{"compound": "tetragonal Zn3BeTe4", "space_group": "P-4m2, No. 115", "method": "PBEsol", "average volume per atom [Å^3/atom]": 26.5}
{"compound": "tetragonal Pd3CoGe2Si2", "space_group": "P4mm, No. 99", "method": "PET-OMat-S (machine-learned potential)", "formation energy [eV per atom]": -0.38}
{"compound": "InP", "system": "under +6.75% shear between [001] and [110]", "method": "HSE06", "effective mass of electrons [m₀]": 0.08, "lab value": "unstrained InP (zincblende, F-43m): electron mass 0.08 m_e (298 K)"}
{"compound": "trigonal TiNaS2", "space_group": "P-3m1, No. 164", "system": "at 10 GPa", "method": "revTPSS", "average volume per atom [Å^3/atom]": 16.0, "lab value": "TiNaS2 (R-3m) at ambient pressure: volume 17.87 Å³/atom (diffraction)"}
{"compound": "tetragonal NiIr8", "space_group": "I4/mmm, No. 139", "method": "SevenNet-l3i5 (machine-learned potential)", "bulk modulus [GPa]": 329}
{"compound": "monoclinic Pb3Ge5Se2Te6", "space_group": "Cm, No. 8", "system": "+1% axial strain in the [100] direction", "method": "PBEsol", "computed minimum vertical band gap [eV]": 0.270}
{"compound": "cubic Rb2SeBr6", "space_group": "Fm-3m, No. 225", "system": "lattice fixed to that of Rb2SeCl6", "method": "HSE06", "nearest-neighbor distance averaged over all atoms [Å]": 2.774, "average distance from the Br site to its first coordination shell [Å]": 2.536}
{"compound": "orthorhombic In2Al2NPAs2", "space_group": "Amm2, No. 38", "method": "HSE06", "computed bandgap energy [eV]": 0.57}
{"compound": "TaNb3Co4P4", "space_group": "Pm", "system": "at 3 GPa", "method": "r2SCAN", "maximum first-shell bond length around tantalum [Å]": 2.981, "ΔV/V [%]": -1.121}
{"compound": "VFeRhPt", "space_group": "Pmmm", "system": "at 12 GPa", "method": "PBEsol", "remark": "doubtful", "unit cell dimension a [Å]": 3.636, "lattice parameter b [Å]": 3.684, "length of lattice vector c [Å]": 3.747, "D_calc [g/cm^3]": 13.39, "nearest-neighbor distance averaged over all atoms [Å]": 2.588, "shortest V–neighbor distance in the first coordination shell [Å]": 2.588}
{"compound": "tetragonal Al2Co4MnCr", "space_group": "P4/mmm, No. 123", "method": "PBEsol", "average volume per atom [Å^3/atom]": 11.2}
{"compound": "monoclinic Al2In2P3Sb", "space_group": "Cm, No. 8", "system": "lattice fixed to that of Ga2Al2P3Sb", "method": "r2SCAN", "elastic Debye temperature θ_D [K]": 330.1}
{"compound": "hexagonal Ga3NiSc3Ge2", "space_group": "P-62m, No. 189", "method": "vdW-DF-cx", "formation energy [eV per atom]": -0.73}
{"compound": "orthorhombic AlNi3", "space_group": "Cmmm, No. 65", "method": "EAM (force field)", "average volume per atom [Å^3/atom]": 11.1}
{"compound": "rhombohedral ordered In0.8Ga0.2P", "space_group": "R-3m, No. 166", "system": "lattice fixed to that of In4GaAs5", "method": "HSE06", "computed bandgap energy [eV]": 0.00, "lab value": "unstrained In0.8Ga0.2P (alloy, F-43m): band gap 1.54 eV (single crystal, 300 K, direct, absorption)"}
{"compound": "tetragonal ordered NdIn0.5Ga0.5", "space_group": "P4/mmm, No. 123", "system": "lattice fixed to that of La2InGa", "method": "PBEsol+SOC", "largest atomic spin magnetic moment [μB]": 3.173, "max. abs. orbital moment on a single atom [μB]": 1.893}